Calculated properties

DFT-HSE06 run on NpCa2Cs2O6 (#12) finished: calculated electronic band gap = 4.2 eV
DFT-HSE06 run on diiodine tetroxide (IO2) (#14) finished: calculated electronic band gap = 2.5 eV
r²SCAN+rVV10 run on Ce2CaCs3S6 (#12) finished: calculated electronic band gap = 0.0 eV
DFT-HSE06 run on CsTlInCl3 (C2/m) finished: calculated electronic band gap = 2.1 eV
DFT-HSE06 run on C7H5CuN3O2 (#62) finished: calculated electronic band gap = 3.4 eV
DFT-HSE06 run on Ho2Te4O11 (C2/c) (remark: 4f levels left out) finished: calculated electronic band gap = 4.6 eV
DFT-HSE06 run on ScSbSe3 (#11) finished: calculated electronic band gap = 1.1 eV
DFT-r2SCAN run on Ta2Nd2O7Cl2 (#12) (remark: 4f levels left out) finished: calculated electronic band gap = 3.7 eV
DFT-HSE06 run on BaSbTeO6 (#149) finished: calculated electronic band gap = 0.1 eV
DFT-HSE06 run on barium monoferrite (Fe2BaS4) finished: calculated electronic band gap = 2.4 eV
DFT-r2SCAN run on TiFe5Co6 (Cmmm) finished: calculated electronic band gap = 0.0 eV
DFT-HSE06 run on HgCdTe2 (P-4m2) finished: calculated electronic band gap = 0.7 eV
DFT-r2SCAN run on PdRuNiTa (#47) finished: calculated electronic band gap = 0.0 eV
DFT-HSE06 run on ZnAcKS3 (#11) finished: calculated electronic band gap = 3.6 eV
DFT-HSE06 run on InZnPtSc (#216) finished: calculated electronic band gap = 0.0 eV
DFT-HSE06 run on CeMnP2O8 (#164) finished: calculated electronic band gap = 1.1 eV
GW (G0W0@r²SCAN) run on orthorhombic antiperovskite Ca3SiO (#62) finished: calculated electronic band gap = 0.8 eV [observed: band gap 0.87 eV (powder, diffuse reflectance)]
DFT-HSE06 run on CaPtSi (P213) finished: calculated electronic band gap = 0.0 eV
DFT-HSE06 run on ScCoSr2O5 (#4) finished: calculated electronic band gap = 3.4 eV
r²SCAN+rVV10 run on CH3NH3SnCl3 (#6) finished: calculated electronic band gap = 2.4 eV
DFT-HSE06 run on rock-salt mercuric selenide finished: calculated electronic band gap = 0.0 eV [observed: HgSe (F-43m): band gap 0.0 eV (zero-gap material)]
DFT-HSE06 run on AcGa3B4O12 (#155) finished: calculated electronic band gap = 6.2 eV
DFT-HSE06 run on ZrPd3Rb2S6 (#69) finished: calculated electronic band gap = 2.2 eV
DFT-HSE06 run on Ce3Si2S8Cl (C2/c) finished: calculated electronic band gap = 3.8 eV [observed: band gap 2.77 eV (monoclinic)]